Q: What does r2SCAN give for CsAl₃P₆O₂₀ (space group Aea2, No. 41)?
A: The theoretical direct-gap volume deformation potential aV is -3.34 eV and the hydrostatic bulk modulus is 64.2 GPa.

Q: What does r2SCAN give for BiCrO₄Cl (space group C2/m, No. 12)?
A: The theoretical direct-gap volume deformation potential aV is 2.70 eV and the hydrostatic bulk modulus is 48.4 GPa.

Task: estimate the r2SCAN result for M'-yttrium tantalate (space group P2/c, No. 13).
Answer: theoretical direct-gap volume deformation potential aV -1.48 eV and hydrostatic bulk modulus 150 GPa

Task: estimate the r²SCAN+rVV10 result for BiSb3Te6 (space group P21/m).
Answer: theoretical direct-gap volume deformation potential aV -0.75 eV and hydrostatic bulk modulus 22.2 GPa
In the lab, BiSb3Te6 (alloy, R-3m) shows a bulk modulus of 39 GPa (ultrasonic pulse-echo).

Q: What does r²SCAN+rVV10 give for LaCuSnTeSe₂ (space group Cmcm, No. 63)?
A: The theoretical direct-gap volume deformation potential aV is -1.60 eV and the hydrostatic bulk modulus is 40.4 GPa.

Task: estimate the r2SCAN result for Au3ScO6 (space group P-1).
Answer: theoretical direct-gap volume deformation potential aV -7.62 eV and hydrostatic bulk modulus 90.8 GPa

Q: What does r2SCAN give for In₂Ti₂O₇ (space group C2/m, No. 12)?
A: The theoretical direct-gap volume deformation potential aV is -6.08 eV and the hydrostatic bulk modulus is 138 GPa.

Q: What does r2SCAN give for Bi₆MgO₇(PO₄)₂ (space group C2, No. 5)?
A: The theoretical direct-gap volume deformation potential aV is -2.65 eV and the hydrostatic bulk modulus is 53.0 GPa.

Q: What does r2SCAN give for RbTaMoO6 (space group Imma)?
A: The theoretical direct-gap volume deformation potential aV is -1.07 eV and the hydrostatic bulk modulus is 122 GPa.

Q: What does r2SCAN give for SrAgP₃O₉ (space group P1̄, No. 2)?
A: The theoretical direct-gap volume deformation potential aV is -0.19 eV and the hydrostatic bulk modulus is 54.6 GPa.

Task: estimate the r2SCAN result for YWN3 (space group C2/c).
Answer: theoretical direct-gap volume deformation potential aV -3.61 eV and hydrostatic bulk modulus 58.4 GPa

Q: What does r2SCAN give for Ba2Ti4O9F2 (space group C2/m)?
A: The theoretical direct-gap volume deformation potential aV is -1.57 eV and the hydrostatic bulk modulus is 133 GPa.

Q: What does r2SCAN give for CaMg₂ZnF₈ (space group Cmmm, No. 65)?
A: The theoretical direct-gap volume deformation potential aV is -3.34 eV and the hydrostatic bulk modulus is 96.8 GPa.

Task: estimate the r2SCAN result for Zn₂MnS₃ (space group Cc, No. 9).
Answer: theoretical direct-gap volume deformation potential aV -3.70 eV, slope of ln(magnetic moment) vs. ln(volume) 0.14 and hydrostatic bulk modulus 72.1 GPa

Task: estimate the r2SCAN result for stenonite (Sr₂Al(CO₃)F₅).
Answer: theoretical direct-gap volume deformation potential aV -6.57 eV and hydrostatic bulk modulus 65.0 GPa

Task: estimate the r²SCAN+rVV10 result for C₅H₈N₂O (space group P1̄, No. 2).
Answer: theoretical direct-gap volume deformation potential aV 1.68 eV and hydrostatic bulk modulus 12.4 GPa